[AM05] Mg4VO5 (I4/m), ferromagnetic alignment: magnetic moment per atom = 0.30 Bohr magnetons per atom
[optPBE-vdW] rhombohedral NiLa2MnO6: magnetic moment per atom = 0.50 Bohr magnetons per atom [lab value: NiLa2MnO6 (P21/c): saturation moment per atom 0.424 μB (polycrystal, magnetisation at 5 K and 5 T)]
[PBEsol+U+SOC] UPdAs2 (P4/nmm): magnetic moment per atom = 0.24 Bohr magnetons per atom
[r2SCAN meta-GGA] KFeSe2 (C2/c), +1.5% equibiaxial strain in (001): magnetic moment per atom = 0.00 Bohr magnetons per atom
[LAK] MgNbCo4Ga2 (P4/mmm): magnetic moment per atom = 0.24 Bohr magnetons per atom
[MS1] YUO4 (I41/amd): magnetic moment per atom = 0.17 Bohr magnetons per atom
[DFT-LDA] TiMnPdCd (Pmmm) (remark: doubtful): magnetic moment per atom = 0.26 Bohr magnetons per atom
[HSE06 hybrid DFT] TiMn2Te6 (C2/m), applied [010]–[001] shear of +3%: magnetic moment per atom = 0.67 Bohr magnetons per atom
[TPSS] rhombohedral LiNiO2, P = 8 GPa: magnetic moment per atom = 0.25 Bohr magnetons per atom
[DFT (PBEsol)] Fe3PtNi2 (Pmma): magnetic moment per atom = 1.60 Bohr magnetons per atom
[DFT (PBEsol)] FeGaO4 (P21/c), on the lattice of RuGaO4: magnetic moment per atom = 0.50 Bohr magnetons per atom
[BEEF-vdW] Co3PdNi4 (C2/m), P = 10 GPa: magnetic moment per atom = 0.98 Bohr magnetons per atom
[DFT (PBEsol)] Ti2NiF9 (P-3m1) (remark: doubtful): magnetic moment per atom = 0.18 Bohr magnetons per atom
[mBEEF] NiFe (Pm-3m): magnetic moment per atom = 1.89 Bohr magnetons per atom [lab value: Fe0.5Ni0.5 (alloy, Fm-3m): saturation moment per atom 1.69 μB (experimental value quoted from Swartzendruber et al.)]
[r2SCAN meta-GGA] Mn2N (Pnnm), +2% biaxial strain in the (001) plane: magnetic moment per atom = 1.71 Bohr magnetons per atom
[r2SCAN meta-GGA] TbMnSb2 (P4/nmm), +2.4% biaxial strain in the (001) plane, other dimensions held: magnetic moment per atom = 1.53 Bohr magnetons per atom
[DFT (PBEsol)] RuCo3Pt2Ni2 (P-4m2), P = 4 GPa: magnetic moment per atom = 0.74 Bohr magnetons per atom
[HSE03] CrPt5 (Pm), ε_[010] = +1.2%, uniaxial: magnetic moment per atom = 0.00 Bohr magnetons per atom
[rMS-RPBEl] CuSnO2 (C2/m): magnetic moment per atom = 0.00 Bohr magnetons per atom
[DFT-LDA] CoPd2 (Immm): magnetic moment per atom = 0.86 Bohr magnetons per atom
[DFT-LDA] CdMnOS (Pmmn), udud magnetic order: magnetic moment per atom = 0.00 Bohr magnetons per atom
[r2SCAN-L] Ta2FeCu (P4/mmm): magnetic moment per atom = 0.26 Bohr magnetons per atom
[DFT (PBEsol)] Pt10NiPd (P2/m): magnetic moment per atom = 0.05 Bohr magnetons per atom
[HSE06 hybrid DFT] FePd4Ni4 (C2/m), (100)-plane biaxial strain: +2%, cell clamped out of plane (remark: doubtful: the cells may be in different spin or electronic states, so their differences needn't come from the stated change): magnetic moment per atom = 0.89 Bohr magnetons per atom